KSe$_{4}$Cl (F-43m) (external pressure of 4.5 GPa) was studied in PBE+D3(BJ), where its volume per atom equals 34.0 Å³/atom.
TiVGe2Si2 (F222) was studied in GGA-PBEsol, where its ΔH$_{f}$ equals -0.48 eV/atom.
AlBNAs (P-6m2) ((0001) plane strained biaxially by -0.5%) was studied in PBE+D3(BJ), where its volume per atom equals 15.1 Å³/atom.
TlBiS$_{2}$ (thallium bismuth disulfide) (R-3m) (external pressure of 4 GPa) was studied in r2SCAN meta-GGA, where its volume change equals -7.130 %.
TiTa (Cmmm) was studied in rSCAN, where its density of states N(E) averaged over approximately E$_{F}$ ± 0.2 eV equals 1.685 states/eV per atom and its mean Fermi speed equals 3.570 10⁵ m/s.
Within GGA-PBE, ordered Ga$_{0.5}$Al$_{0.5}$N (P4/mmm) (uniaxial strain ∥ [001]: -2%) is found to have a frequency of the lowest Γ-point optical mode (negative values denote imaginary frequencies) of 209.9 1/cm and a mean high-frequency relative permittivity of 6.591. In experiments on Ga0.5Al0.5N (alloy, P63mc), the electronic permittivity is 4.4 (film, in the basal plane, infrared ellipsometry).
Within GGA-PBEsol, NbTaZr2Si4 (Pmmm) (on the lattice of NbTaV2Si4) is found to have a density of states N(E) averaged over approximately E$_{F}$ ± 0.2 eV of 0.456 states/eV per atom.
ScAl3N4 (P3m1) (at 8 GPa) was studied in TPSS, where its orientationally averaged effective hole mass (harmonic average) equals 1.312 m_0.
LaAuAl$_{3}$ (I4mm) was studied in AM05, where its ΔH$_{f}$ equals -0.62 eV/atom.
hexagonal copper(II) sulphide (external pressure of 2.5 GPa) was studied in GGA-PBEsol, where its density of states N(E) averaged over approximately E$_{F}$ ± 0.4 eV equals 0.286 states/eV per atom.
Within optB88-vdW, NbSTe (P-6m2) (remark: doubtful: it includes the strain energy of another functional's geometry) is found to have a ΔH$_{f}$ of -0.73 eV/atom.
Within HSE06@PBE, cubic boron monoarsenide (F-43m) ((001) plane strained biaxially by +1%) is found to have a calculated E$_{g}$ (direct) of 3.883 eV. In experiments on unstrained BAs (F-43m), the smallest direct gap is 4.12 eV (298 K, ellipsometry).
Within MACE-MPA-0 (machine-learned potential), RuRhCo$_{8}$ (P3m1) (remark: without LO-TO splitting) is found to have a maximum zone-center phonon frequency (no LO-TO splitting) of 250 1/cm.
Cd$_{4}$Zn$_{2}$S$_{3}$Se$_{3}$ (P3m1) was studied in PET-OMAD-S (machine-learned potential), where its volume per atom equals 24.5 Å³/atom.
Within PBE+D3(BJ), SnMoS$_{2}$Se$_{2}$ (P3m1) ((0001) plane strained biaxially by -0.8%) is found to have a density of states N(E) averaged over approximately E$_{F}$ ± 0.2 eV of 0.263 states/eV per atom.
MgCdSn2O6 (R3) (-0.5% biaxial strain in the (0001) plane) was studied in GGA-PBEsol, where its orientationally averaged effective hole mass (harmonic average) equals 2.071 m_0, its total energy per atom referenced to zero strain equals 0.737 meV per atom and its mean in-plane stress (negative in compression) equals -1.703 GPa.
Within PBE+U, KLiCoF$_{4}$ (P6$_{3}$) is found to have a largest single-site spin moment (m$_{max}$) of 2.750 μB.
InGaO$_{3}$ (R32) ((10-10) biaxial strain, ε$_{∥}$ = +3%, ε$_{⊥}$ = 0) was studied in GGA-PBEsol, where its average nearest-neighbor distance equals 2.060 Å, its distance from oxygen to the closest atom in its first coordination shell equals 1.999 Å and its longest center-to-vertex distance in the O coordination polyhedron equals 2.143 Å.
Within GGA-PBEsol, Ru$_{2}$Co$_{3}$Au$_{3}$ (P4mm) (uniaxial strain ∥ [100]: -1%) is found to have a calculated band-gap energy of 0.00 eV.
CuPt-ordered In$_{0.5}$Al$_{0.5}$P (uniaxial strain ∥ [11-20]: +1.5%) was studied in PET-OMat-S+D3(BJ) (machine-learned potential), where its volume per atom equals 22.9 Å³/atom.
Within PBE+D3(BJ), ordered InSe$_{0.75}$S$_{0.25}$ (P3m1) ((0001) plane strained biaxially by -1%) is found to have a lattice parameter a of 3.955 Å, a c-axis length of 16.73 Å, a calculated density of 5.337 g cm⁻³, an average nearest-neighbor distance of 2.621 Å, a distance from selenium to the closest atom in its first coordination shell of 2.641 Å and a longest center-to-vertex distance in the Se coordination polyhedron of 2.645 Å.
Within DFT-LDA, MnFeNi$_{6}$ (P4/mmm) is found to have a ΔH$_{f}$ of -0.04 eV/atom.
Within GGA-PBE, MgBeTe$_{4}$ (P2$_{1}$/c) is found to have an electron band mass of 0.32 m_0.
Within Stillinger-Weber (force field), ordered ZnSe$_{0.5}$Te$_{0.5}$ (P-4m2) is found to have a second-order elastic constant C$_{44}$ of 37.03 GPa, a VRH Poisson's ratio of 0.315, a speed of sound (longitudinal, polycrystalline) of 4.636 km s⁻¹, a v$_{t}$ (polycrystal) of 2.409 km s⁻¹ and a Debye temperature Θ$_{D}$ from the average sound velocity of 272.2 K.